PBEsol gives Ag2Au5Pd2 (C2/m, No. 12) a density of states within about 0.2 eV of the Fermi level of 0.324 states/eV per atom, a shear modulus (Hill average) of 39.65 GPa, a Young's modulus (Hill average) of 110.3 GPa, a Poisson's ratio (Hill average) of 0.391, a longitudinal speed of sound in a polycrystal of 3.721 km/s and a transverse speed of sound in a polycrystal of 1.574 km/s.

PBEsol predicts that an Ag substitutional on Mg (Ag_Mg) in wolframite-type MoMgO4 (1 of 4 replaced) (remark: doubtful: the moment doesn't fit the electron count, so bands are partly filled on this k-mesh) has a calculated widest gap near the Fermi level of 1.400 eV and a calculated gap between filled and empty levels of 0.000 eV. As measured, MoMgO4 (C2/m) has an optical gap of 4.97 eV (the energy at which the edge's Urbach tails converge, from 100 to 500 K, by optical absorption, on a single crystal).

HSEsol gives a neutral B vacancy defect (Va_B) in VNbB (I4/mmm, No. 139) (periodic cell with 30 atoms) a density of states within about 0.4 eV of the Fermi level of 0.379 states/eV per atom.

LDA gives a neutral Se vacancy defect (Vac_Se) (site 2 of 5) in Ga6Se5S (P3m1, No. 156) (vs. pure elements, 36 atoms/cell) (remark: doubtful: it includes the strain energy of another functional's geometry) a defect formation energy of 2.9 eV.

SG4 predicts that the (11-20) surface of Ag6TeO6 (R-3) (5.1 Å film) (remark: doubtful: it includes the strain energy of another functional's geometry) has a surface energy of 0.5 J/m2.

MACE-MPA-0 (machine-learned potential) predicts that Cu2AgMg3 (P4/mmm, No. 123) has an elastic constant C44 of 49.78 GPa, a Poisson's ratio (Hill average) of 0.300, a longitudinal speed of sound in a polycrystal of 4.441 km/s, a transverse speed of sound in a polycrystal of 2.373 km/s and an elastic Debye temperature of 309.5 K.

r²SCAN+rVV10 predicts that NiRu2Mo (Imm2, No. 44) has a density of states within about 0.2 eV of the Fermi level of 1.126 states/eV per atom and a mean Fermi velocity of 3.422 10⁵ m/s.

PET-OMat-S (machine-learned potential) gives Pd2Ni2FeZr (Imm2, No. 44) an energy of formation of -0.2 eV/atom.

r2SCAN predicts that Mo6W5V (Immm, No. 71) has a lattice constant a of 4.445 Å, a lattice constant b of 6.289 Å, a lattice constant c of 13.36 Å, a density of 13.75 g/cm³, a mean distance to the nearest neighbour of 2.715 Å and a shortest distance between two atoms of 2.711 Å.

rVV10 gives an O substitutional on Se (O_Se) (site 3 of 4) in TaSe2 (P-6m2, No. 187) (12.5% O doping) a density of states within about 0.4 eV of the Fermi level of 0.671 states/eV per atom.

WC predicts that a neutral Ba interstitial in NaBa3NbO6 (R-3c) (44-atom cell, from the pure elements) (remark: doubtful: it includes the strain energy of another functional's geometry) has a defect formation energy of 3.5 eV.

SevenNet-l3i5 (machine-learned potential) gives the (110) surface of Ta4Al5 (I4/mmm) (12.5 Å film) a surface energy of 2.3 J/m2.

r2SCAN gives an As substitutional on P (As_P) in InB4N4P (R3m, No. 160) (14.3% As doping) a lattice constant a of 2.883 Å, a lattice constant c of 36.84 Å, a mean distance from the doped site to its 4 nearest neighbours of 1.953 Å and a change in volume per atom of 0.622 %.

HSE06 gives Pb3SnTi12 (Imm2, No. 44) a calculated band gap of 0.0 eV.

HSE06 predicts that ordered In0.5Al0.5N (010) (Pna2_1, No. 33) (6.6 Å thin film) has a mean distance to the nearest neighbour of 1.890 Å, a distance between the film's outermost nuclei of 5.257 Å and a shortest distance between two atoms of 1.779 Å.

HSE06 predicts that a neutral Cu vacancy defect (Vac_Cu) (next to 11 Cu and 1 P) in Cu8P (I4/mmm, No. 139) (periodic cell with 27 atoms) has a density of states within about 0.4 eV of the Fermi level of 0.243 states/eV per atom.

r2SCAN predicts that Ge2Si7C3 (Cm, No. 8) has a density of states within about 0.4 eV of the Fermi level of 0.097 states/eV per atom.

HSE06+BSE gives Ag3FrS2 (P-3m1, No. 164) a binding energy of the lowest direct exciton of 0.553 eV, an energy of the lowest bright exciton of 2.744 eV, an onset of strong absorption (10 per μm) of 2.603 eV, a reflectance at 589 nm of 18.00 % and a refractive index at 589 nm of 2.473.

r2SCAN predicts that neutral interstitial Ag (Ag_i) in Sn5Ag6 (C2/c, No. 15) (44-atom simulation cell, Sn-rich chemical potentials) has a defect formation energy of -0.2 eV.

HSE06+D3 gives a nanosheet of MgPSe3 (R-3, No. 148) (2-layer) a calculated smallest direct gap of 3.080 eV and a hole mass (harmonic mean over directions) of 0.535 m_e.

PBEsol predicts that a thin (100)-oriented layer of In2Te (roughly 9 angstroms thick) has a lattice constant a of 6.277 Å, a lattice constant b of 12.95 Å, a mean distance to the nearest neighbour of 2.977 Å and a height between the outermost atoms of 6.737 Å.

PBEsol predicts that Pd substituting for Co in Ti3IrCo2 (P4/mmm) (1 in 8) (remark: doubtful) has a lattice constant a of 2.924 Å, a lattice constant c of 9.517 Å, a mean distance from the doped site to its 8 nearest neighbours of 2.637 Å and a change in volume per atom of 1.561 %.

BEEF-vdW gives a neutral B vacancy defect (Vac_B) (next to 2 B, 1 Co and 7 Fe) in Co3Fe5B4 (Cm, No. 8) (periodic cell with 36 atoms) a density of states within about 0.4 eV of the Fermi level of 0.786 states/eV per atom, a spin polarisation near the Fermi level of -29.68 %, a net spin moment of the cell of 40.12 μB and a largest spin moment on one atom of 2.382 μB.

rVV10 predicts that a neutral W vacancy defect (Vac_W) (site 3 of 3) in W3NbSe6Te2 (Pm, No. 6) (periodic cell with 24 atoms) has a density of states within about 0.4 eV of the Fermi level of 0.506 states/eV per atom.